Computed values

PBEsol+D3 gives an ordered Sn0.5Si0.5O2(010) slab (No. 14) (9.1 Å thick film) a theoretical direct gap E_g,dir of 1.821 eV. PBE0@PBE gives the (010) surface of Cd2Zn2Se3Te (Cm) (8.4 Å film) a theoretical direct gap E_g,dir of 3.141 eV. r2SCAN+rVV10 predicts that an AlNO4(100) slab (No. 82) (9.2 Å thick film) has a theoretical direct gap E_g,dir of 3.205 eV. HSE06@PBE predicts that MgCdF4 (Cmmm) has a theoretical direct gap E_g,dir of 6.521 eV. LDA gives an ordered Hf0.5Ti0.5O2(100) slab (No. 119) (7.7 Å thick film) a theoretical direct gap E_g,dir of 3.344 eV. When Ta2O5 (Amm2) is measured, the band gap is 4.0 eV (powder, diffuse reflectance). PBE0@PBE gives Ta2O5 (Cmmm) a theoretical direct gap E_g,dir of 5.149 eV. As measured, Mg0.5Zn0.5O (alloy, P63mc) has a band gap of 4.5 eV (film). HSE06@PBE gives an ordered Mg0.5Zn0.5O(010) slab (No. 8) (6.6 Å thick film) a theoretical direct gap E_g,dir of 3.805 eV. HSE06@PBE predicts that the (11-20) surface of InGaAlN3 (P3m1) (4.9 Å film) has a theoretical direct gap E_g,dir of 1.726 eV. PBE gives a Zr2O2STe(100) slab (No. 4) (17.4 Å thick film) a theoretical direct gap E_g,dir of 1.316 eV. TPSS predicts that a (11-20) thin film of K2PtC2 (potassium platinum carbide) (~10 Å thick, indexed on the ordered crystal's axes) has a theoretical direct gap E_g,dir of 0.644 eV. revPBE predicts that a HfSiO4(100) slab (No. 31) (7.5 Å thick film) has a theoretical direct gap E_g,dir of 3.505 eV. PBEsol predicts that a 4H-Ge(0001) slab (film thickness: 13.2 Å, termination: H) has a theoretical direct gap E_g,dir of 0.196 eV. HSE03 predicts that a CdBiS2Br(100) slab (No. 12) (13.2 Å thick film) has a theoretical direct gap E_g,dir of 1.442 eV. optB86b-vdW gives a Cd3SeS2(100) slab (No. 44) (10.4 Å thick film) a theoretical direct gap E_g,dir of 1.392 eV. Measurements on bulk AlN (adamantine, P63mc) find a band gap of 6.2 eV (300 K). PBE0@PBE predicts that a w-AlN(10-10) slab (10.8 Å thick film) has a theoretical direct gap E_g,dir of 4.660 eV. PBEsol gives an ordered Ge0.5Si0.5O2(001) slab (No. 113) (11.2 Å thick film) a theoretical direct gap E_g,dir of 1.021 eV. PBEsol predicts that the (010) surface plane of CdHg2Te3 (cadmium mercury telluride) (No. 44) (20.8 Å thick film) has a theoretical direct gap E_g,dir of 0.318 eV. As measured, bulk AlAs (zincblende, F-43m) has a smallest direct gap of 3.03 eV (300 K, excitonic gap, high impurity content, photoluminescence). PBEsol+D3(BJ) gives a cubic AlAs(110) slab (8.1 Å thick film) a theoretical direct gap E_g,dir of 1.650 eV. PBEsol predicts that the (11-20) surface plane of WAlN2 (tungsten aluminum nitride) (No. 156) (5.9 Å thick film) has a theoretical direct gap E_g,dir of 0.399 eV. PBE+D4 gives ordered InTe0.5Se0.5 (No. 160) (remark: doubtful: the gap is so narrow that the bands may be crossed or inverted) a theoretical direct gap E_g,dir of 0.109 eV. PBE+D3(BJ) gives InGa2As3 (indium gallium arsenide) (No. 44) (remark: doubtful: the gap is so narrow that the bands may be crossed or inverted) a theoretical direct gap E_g,dir of 0.017 eV. HSE06 predicts that the (11-20) surface plane of In2AlP3 (indium aluminum phosphide) (No. 156) (8.2 Å thick film) has a theoretical direct gap E_g,dir of 2.322 eV. HSE06@PBE predicts that the (11-20) surface of GeSnSTe (R3m) (8.3 Å film) has a theoretical direct gap E_g,dir of 1.476 eV. When bulk PbSe (rocksalt, Fm-3m) is measured, the smallest direct gap is 0.29 eV (300 K). SCAN gives the (001) surface plane of clausthalite (PbSe) (6.2 Å thick film) a theoretical direct gap E_g,dir of 1.527 eV. Experimentally, bulk WMoSe4 (alloy, P63/mmc) has a smallest direct gap of 1.56 eV (optical absorption at room temperature). HSE06@PBE gives a sheet of WMoSe4 (C2/m) (1 layer) a theoretical direct gap E_g,dir of 2.074 eV. B3LYP predicts that an AlTaN2O(010) slab (No. 9) (6.1 Å thick film) has a theoretical direct gap E_g,dir of 2.635 eV. HSE06@PBE predicts that a LiBSe2(11-20) slab (No. 156) (8.8 Å thick film) has a theoretical direct gap E_g,dir of 2.199 eV. HSE06@PBE gives a sheet of MgSn3O4 (Pmm2) (2 layers) a theoretical direct gap E_g,dir of 2.176 eV. In experiments on Mg3P2 (Ia-3), the band gap is 1.6 eV (approximate value). GLLB-SC gives Mg3P2 (Pn-3m) a theoretical direct gap E_g,dir of 2.563 eV. TPSS predicts that a TiGeO4(001) slab (No. 14) (7.4 Å thick film) has a theoretical direct gap E_g,dir of 2.053 eV. In experiments on bulk CdTe (β, F-43m), the band gap is 1.44 eV (300 K). GLLB-SC gives the (110) surface of zinc-blende CdTe (F-43m) (13.8 Å film) a theoretical direct gap E_g,dir of 2.194 eV. PBE gives ScYAlN3 (P3m1) a theoretical direct gap E_g,dir of 1.424 eV.